Simulation summary

compound	space group	case	theory	remark	result	measured
NiFeB$_2$	Amm2, No. 38	under uniaxial strain of -2.4% in the [010] direction	LDA	-	total magnetic moment per atom 0.09 μB per atom	-
SrFeCO2	P4/mmm	-2.4% biaxial strain in the (100) plane	SevenNet-l3i5 (machine-learned potential)	-	atomic volume 12.0 Å^3/atom	-
hcp Ag	P63/mmc	-	r2SCAN	-	atomic volume 17.4 Å^3/atom	volume 17.81 Å³/atom (diffraction)
NbMoReWS8	Pmm2	-	r2SCAN+D3(BJ)	-	enthalpy of formation -0.95 eV per atom	-
Bi$_6$AlGa$_5$	Cm, No. 8	-	revPBE	-	enthalpy of formation 0.00 eV per atom	-
FeI$_2$	-	two-dimensional structure, strained +1.2% along both in-plane axes	PW91	-	work function Φ 5.07 eV	-
AlInFe$_2$Sc$_4$	Pmmm, No. 47	(010) plane strained biaxially by -1.2%	PBE	-	atomic volume 17.8 Å^3/atom	-
rock-salt ZnO	-	(001) plane strained biaxially by +0.5%	r2SCAN+D3(BJ)-ATM	-	computed bandgap energy 1.55 eV	unstrained ZnO (P63mc): band gap 3.37 eV (powder, 10 K, photoluminescence)
MoWSe$_4$	-	two-dimensional structure	revPBE	-	computed bandgap energy 1.47 eV	-
ZnHg$_2$Cd$_2$Te$_5$	R3m, No. 160	-	PBE	-	atomic volume 35.1 Å^3/atom	-
ReMo$_2$S$_5$Se	-	two-dimensional structure	PBE	doubtful	work function Φ 4.49 eV	-
NiO	Fm$\bar{3}$m, No. 225	-	LDA	doubtful	a-axis lattice constant 4.049 Å; volumetric mass density 7.475 g/cm3; mean nearest-neighbor separation 2.024 Å	a = 4.195 Å (α, NaCl type), density 6.67 g/cm³ (slightly nickel-deficient)